First-principles data

Q: What does r²SCAN give for tetragonal BaFe2HfO6 (P4/mmm)?
A: The volume per atom is 11.3 Å³ per atom.

In experiments on ZrO2 (P21/c), the smallest direct gap is 5.3 eV (monoclinic, electron energy loss spectroscopy).
Task: estimate the PBE0@PBE result for monoclinic zirconia.
Answer: computed Eg^dir 6.373 eV

Q: What does GFN1-xTB (tight binding) give for trigonal ordered Ge0.5Si2Sn0.5C2 (P3m1) (biaxially strained by +1% in the (10-10) plane)?
A: The volume per atom is 13.8 Å³ per atom.

Task: estimate the LDA result for tetragonal Ti4CN (I-4m2) (uniaxial strain ∥ [100]: -2%).
Answer: electronic density of states near the Fermi level (within about 0.2 eV) 0.510 states/eV per atom, elastic strain energy 6.623 meV per atom and uniaxial stress (+ tensile, − compressive) -8.799 GPa

Task: estimate the r²SCAN result for monoclinic Ta2VCN2 (Pm).
Answer: electronic density of states near the Fermi level (within about 0.2 eV) 0.265 states/eV per atom

As measured, TaP (I41md) has a highest zone-centre phonon of 410.9 cm⁻¹ (non-centrosymmetric body-centred tetragonal (NbAs type), single crystal, 300 K, polarized micro-Raman).
Task: estimate the LDA result for tetragonal tantalum phosphide (I41md) (remark: without LO-TO splitting).
Answer: top zone-centre optical mode 415 cm⁻¹

Task: estimate the GGA-PBEsol result for tetragonal KAgO (I4/mmm) ([110], [001] shear strain component = +3%) (remark: doubtful).
Answer: directional harmonic mean hole mass ⟨1/mh*⟩⁻¹ 3.025 m_0

Q: What does GGA-PBEsol give for rhombohedral ordered MgSn0.5Ge0.5O3 (R3) (external pressure of 2 GPa)?
A: The lowest zone-centre optic mode frequency (negative when imaginary) is 171.1 cm⁻¹.

Task: estimate the PW91 result for hexagonal Ru6Ge2Si (P-6) (biaxially strained by +1% in the (0001) plane).
Answer: electronic density of states near the Fermi level (within about 0.2 eV) 0.853 states/eV per atom, elastic strain energy 3.053 meV per atom and average in-plane stress (tensile positive) 3.451 GPa

Q: What does r²SCAN give for monoclinic Ca2VFeO5 (Cc)?
A: The largest on-site spin moment is 3.890 μ_B.

Task: estimate the PBE+D3(BJ) result for monoclinic ordered WSe1.25Te0.75 (Cm).
Answer: volume per atom 21.5 Å³ per atom

Task: estimate the GGA-PBEsol result for a sheet of Bi2In2SeTe5.
Answer: in-plane ⟨Y2D⟩ 48.98 N/m

Task: estimate the GGA-PBEsol result for Nb3Al5 (Pmmm) (-0.75% biaxial strain in the (001) plane).
Answer: electronic density of states near the Fermi level (within about 0.2 eV) 0.505 states/eV per atom and average in-plane stress (tensile positive) -1.818 GPa

Q: What does PET-MAD-S 1.6 (machine-learned potential) give for tetragonal CsAsTe2 (P4/mbm)?
A: The volume per atom is 39.7 Å³ per atom.

Task: estimate the GGA-PBEsol result for trigonal ordered In0.5Ga0.25Al0.25Sb (P3m1).
Answer: computed energy band gap 0.00 eV

Task: estimate the PET-OMat-S (machine-learned potential) result for monoclinic B4Al4N5P3 (Pm).
Answer: B0 160 GPa

Task: estimate the PET-OMat-S (machine-learned potential) result for rhombohedral CoNi2Cu2 (R-3m).
Answer: B0 173 GPa

Experimentally, Mg2Sn (Fm-3m) has a band gap of 0.21 eV (antifluorite, 298 K).
Task: estimate the LDA+SOC result for antifluorite magnesium stannide.
Answer: computed energy band gap 0.00 eV

Q: What does GGA-PBE give for cubic Na3NbSe4 (I-43m) (remark: doubtful)?
A: The orientationally averaged electronic relative permittivity εr,∞ is 6.215 and the directionally averaged long-wavelength refractive index is 2.493.

Q: What does r²SCAN+rVV10 give for orthorhombic B2NP (Amm2)?
A: The E_form is -0.28 eV per atom.

Q: What does PET-MAD-S 1.6 (machine-learned potential) give for monoclinic La2OSe2 (P21/c) (biaxially strained by +0.8% in the (001) plane)?
A: The volume per atom is 24.8 Å³ per atom.

Q: What does AM05 give for trigonal PtNiCo3 (P3m1)?
A: The electronic density of states near the Fermi level (within about 0.2 eV) is 0.936 states/eV per atom, the spin polarization near the Fermi level is -64.86 % and the largest on-site spin moment is 1.802 μ_B.

Q: What does HSE06@PBE give for GeSi2O6 (C2) (+2% biaxial strain in the (001) plane, other dimensions held)?
A: The computed Eg^dir is 6.605 eV.

Task: estimate the GGA-PBE result for orthorhombic LaLuAl2O6 (Pmma) (Pmma-type order, 67% pairs of dissimilar atoms).
Answer: density 7.231 g cm⁻³, average nearest-neighbor distance ⟨dNN⟩ 1.989 Å, unit-cell edge length a 7.522 Å, cell parameter along the b axis 5.313 Å and c-axis lattice parameter 5.331 Å